First-principles data

Crystal	Space group	System	experiment	Theory	Result
NbSi4C5	#119	-	-	PET-OMat-S (machine-learned potential)	elastic modulus C44 51.27 GPa
Ni4SmNaSi2	#187	-	-	PBEsol	atomic volume 17 Å³/atom
SnHfO4	#65	under uniaxial strain of +2% in the [010] direction, other dimensions fixed	-	PBEsol	harmonic average of the effective mass of holes over crystal directions 1.698 mₑ; strain energy 6.204 meV per atom; uniaxial stress (+ tensile, − compressive) 8.312 GPa
HgAsSe3	#12	-	-	PBE+D3(BJ)	ΔEf 0.0 eV atom⁻¹
ZrCe2S6	#164	-	-	SevenNet-0 (machine-learned potential)	GH 19.58 GPa; Hill-averaged Young's modulus 54.30 GPa; elastic modulus C11 108.8 GPa; elastic modulus C12 66.61 GPa; elastic modulus C13 70.27 GPa; elastic modulus C33 89.87 GPa
α-cristobalite-like CO2	P41212	-3.6% biaxial strain in the (001) plane	unstrained CO2 (solid, Pa-3): density 1.565 g/cm³ (193 K)	PBEsol	unit-cell parameter a 3.884 Å; lattice parameter c 5.721 Å; density ρ 3.388 g/cm³; nearest-neighbor distance averaged over all atoms 1.378 Å; shortest O–neighbor distance in the first coordination shell 1.378 Å; distance from O to its farthest first-shell neighbor 1.395 Å
Bi3Ca5	#193	-	-	PBEsol	atomic volume 31 Å³/atom
MnGeO4	#65	-	-	PBE	net magnetization 0.0 μB/atom
SnSi5Ge6	#25	uniaxial strain ∥ [100]: -1.5%	-	GFN1-xTB (tight binding)	strain energy 1.646 meV per atom; uniaxial stress (+ tensile, − compressive) -1.495 GPa
Al7Co4Ir	#47	-	-	SevenNet-l3i5 (machine-learned potential)	ΔEf -0.4 eV atom⁻¹
CsKPtCl3Br3	R3m	-	-	PBE	compression modulus 8 GPa
CdBa2B6O12	#148	-	band gap 4.59 eV (powder, UV-vis-NIR diffuse reflectance)	HSE06@PBE	calculated band gap 6.0 eV